Calculated properties

formula  symmetry  case  theory  result  experiment
CeINdOs  R3m  -  r2SCAN+rVV10  net moment μ_net not counting the neodymium 4f electrons 0.24 μB per formula unit; magnetization excluding the Nd 4f moments 0.024 T; percent spin polarization at the Fermi level excluding Nd 4f moments 26  -
Ge2MgSrZn2  P-3m1  -  DFT (r2SCAN)  real part of the dielectric constant at a wavelength of 633 nm 19; imaginary part of the relative permittivity at 633 nm 22  -
FrEuSb  P4/nmm  151Eu Mössbauer spectrum  r2SCAN+rVV10  Eu isomer shift relative to EuF3 -9.6 mm/s; quadrupole coupling eQV_zz at the Eu site 8.58 mm/s; electric field gradient V_zz at Eu 6.83 ×10²¹ V/m²; (V_xx − V_yy)/V_zz at the Eu site 0.00  -
Nd2NiO4  I4/mmm  -  r2SCAN+U  electric field gradient V_zz at Ni 11.3 ×10²¹ V/m²; (V_xx − V_yy)/V_zz at the Ni site 0.00; Ni quadrupolar coupling magnitude 44.4 MHz; highest nuclear quadrupole resonance frequency of nickel 22.2 MHz  -
S2SbY3  P-3m1  -  DFT (r2SCAN)  interband contribution to ε_2 at 0.5 eV 34; interband contribution to ε_2 at 0.75 eV 35; interband contribution to ε_2 at 1 eV 16; interband contribution to ε_2 at 1.25 eV 9.9; interband contribution to ε_2 at 1.5 eV 7.0; interband contribution to ε_2 at 2 eV 6.8  -
KMnPuSe3  Cmcm  -  r2SCAN+rVV10 shifted to the HSE06 gap  refractive index along the a axis at 589 nm 2.43; refractive index n_b at 589 nm 2.20; refractive index n in the crystallographic c direction at λ = 589 nm 2.51  -
F12MgSb2  C2  -  r2SCAN+rVV10  effective mass of electrons in the layer plane 0.78 m0; electron effective mass m_n* (density of states) 0.76 m0; conduction band effective density of states N_c at room temperature 1.7e+19 cm^-3; energy of the next conduction band above the lowest one 0.89 eV; hole mass 13 m0; in-plane m_h* 9.1 m0  -
As2CaFe2O10  C2/m  -  hybrid DFT (HSE06)  calculated band gap 1.98 eV  -
F3NbO  P2_12_12_1  -  DFT (r2SCAN)  average Nb Bader charge 3.04 e; average O Bader charge -1.07 e; average F Bader charge -0.66 e  -
Cs3CeBi2S6  C2/m  -  r2SCAN+rVV10 shifted to the HSE06 gap  direct absorption edge (α = 1 μm⁻¹) 4.75 eV; calculated onset energy in excess of the band gap E_g 1.91 eV; direct absorption edge (α = 10 μm⁻¹) 4.95 eV; α_dir(589 nm) 0.00 per μm; theoretical maximum power conversion efficiency of a 0.5 μm thick solar cell from direct absorption 1.9 %  -
GdPt3  Pm-3m  -  DFT (r2SCAN)  volume 17.5 Å³ per atom  volume = 17.12 Å³/atom (diffraction)
C12H24N2O6S2V  P1  -  r2SCAN+rVV10  E_VBM − E_VBM(opposite spin) 0.59 eV; onset of opposite-spin states above the bottom of the conduction band 0.44 eV  -